DFT results

Calculations on triclinic Mo₅AgBa₄O₂₀ (#2) with r2SCAN+U yield a compression modulus of 52 GPa.

With DFT-r2SCAN, we obtain for monoclinic Ta₄Hf₄GeSi₈As₃SeS₃ (#8) a compression modulus of 141 GPa.

With r2SCAN+U, we obtain for monoclinic CuLiO₂ (#12) a compression modulus of 92 GPa.

Calculations on triclinic TaCu₁₅Gd₇LiO₃₂ (#1) with r2SCAN+U yield a compression modulus of 171 GPa.

With DFT-r2SCAN, we obtain for cubic Nb₄Al₃MgSr₈O₂₄ (#221) a compression modulus of 172 GPa.

With DFT-r2SCAN, we obtain for rhombohedral Zr₃C (#166) a compression modulus of 114 GPa.

Calculations on trigonal Al₂Cd₂LiNaF₁₂ (#149) with r2SCAN+rVV10 yield a compression modulus of 85 GPa.

With r2SCAN+rVV10, we obtain for tetragonal Ga₆TaHf (#123) a compression modulus of 132 GPa.

With r2SCAN+rVV10, we obtain for NaSbTe2 (R-3m) a compression modulus of 34 GPa.

Calculations on monoclinic ZrLi₂O₃ (#15) with DFT-r2SCAN yield a compression modulus of 110 GPa.

Experimentally, TiSi2 (Fddd) has a bulk modulus of 148.9 GPa (single crystal, Hill average of Nakamura's measured elastic constants). With DFT-PBEsol, we obtain for C54 TiSi2 (Fddd) a compression modulus of 153 GPa.

Calculations on cubic CoMnTi₂ (#225) with DFT-r2SCAN yield a compression modulus of 186 GPa.

With r2SCAN+rVV10, we obtain for orthorhombic ordered Ga₀.₅Al₀.₅N (#33) a compression modulus of 207 GPa.

Calculations on orthorhombic Cd₈K₁₆OTe₁₅ (#26) with r2SCAN+rVV10 yield a compression modulus of 19 GPa.

Calculations on orthorhombic PtGe with r2SCAN+rVV10 yield a compression modulus of 169 GPa.

With r2SCAN+rVV10, we obtain for Cu2MgSiTe4 (Pmn21) a compression modulus of 54 GPa.

Calculations on triclinic ZnCuBa₃Li₃Ge₂SiS₁₂ (#1) with DFT-r2SCAN yield a compression modulus of 43 GPa.

Calculations on triclinic Nb₂TeSe₃I₄ (#1) with r2SCAN+D4 yield a compression modulus of 20 GPa.

Calculations on monoclinic Ga₂Ti₅ (#11) with DFT-PBEsol yield a compression modulus of 125 GPa.

With r2SCAN+rVV10, we obtain for cubic GaTaFe₂ (#225) a compression modulus of 250 GPa.

Calculations on tetragonal V₂Cr₂Tl₃KF₁₂ (#115) with DFT-r2SCAN yield a compression modulus of 67 GPa.

With r2SCAN+rVV10, we obtain for 2H-LiNbSe2 (P63/mmc) a compression modulus of 75 GPa.

With r2SCAN+rVV10, we obtain for CdI2-type MgCl₂ a compression modulus of 24 GPa.

With DFT-r2SCAN, we obtain for tetragonal Ga₁₁Os₂₅Hf₁₉ (#79) a compression modulus of 232 GPa.